alpha-VTeO4: theory against experiment

Volume
- calculated, MACE-MPA-0 (machine-learned potential): 13.39 Å³/atom
- calculated, DFT-HSE06: 12.84 Å³/atom
- calculated, PET-OMat-S (machine-learned potential): 13.25 Å³/atom
- calculated, DFT-PBEsol: 12.27 Å³/atom
- calculated, DFT-PBE: 13.06 Å³/atom
- calculated, DFT-r2SCAN: 12.72 Å³/atom
- calculated, r2SCAN+U: 12.84 Å³/atom
- calculated, r2SCAN+U+rVV10: 12.93 Å³/atom
- calculated, r2SCAN+D4: 13.11 Å³/atom
- calculated, PET-OMat-S+D3(BJ) (machine-learned potential): 12.72 Å³/atom
- experiment: 13.41 Å³/atom (diffraction)
- experiment: 12.78 Å³/atom (diffraction)